DFT results

| crystal | symmetry | case | theory | calculated energy gap [eV] | observed |
|---|---|---|---|---|---|
| Cd4Te2SeS | I-42m, No. 121 | - | HSE06 | 1.38 | - |
| Ca3WO6 | R-3, No. 148 | - | HSE06 | 4.91 | Ca3WO6 (P21/c): band gap 3.6 eV (powder, diffuse reflectance) |
| LuSnSbO6 | P312, No. 149 | - | HSE06 | 4.74 | - |
| CdIn4Sb4Se | R3m | - | HSE06 | 0.24 | - |
| MgMnO3 | R-3 | - | r2SCAN+U+rVV10 | 2.63 | - |
| In18Mo2SeO36 | P-3, No. 147 | - | HSE06 | 3.29 | - |
| SrCd2As2 | P-3m1, No. 164 | - | DD-RSH-CAM with spin-orbit coupling | 0.90 | - |
| TaFeSi | Pnma | - | LDA | 0.00 | - |
| KOCN | Ima2, No. 46 | - | PBE0 | 6.98 | - |
| SrCaP2 | P-62m, No. 189 | - | HSE06 | 1.15 | - |
| GdGaGe | P3m1, No. 156 | - | r2SCAN | 0.00 | - |
| Pd3Se4 | Cmcm, No. 63 | - | r2SCAN | 0.13 | - |
| Sn3GeTe4 | R3m, No. 160 | start: r²SCAN | GW (G0W0 from r2SCAN) | 0.37 | - |
| ScPt2Pb | Fm-3m | - | r2SCAN | 0.00 | - |
| Cd3In2Te6 | C2 | - | HSE06 | 1.47 | Cd3In2Te6 (phase not stated): band gap 1.3 eV (single crystal) |
| Ag2Al2SeS3 | C2 | - | r2SCANh | 2.97 | - |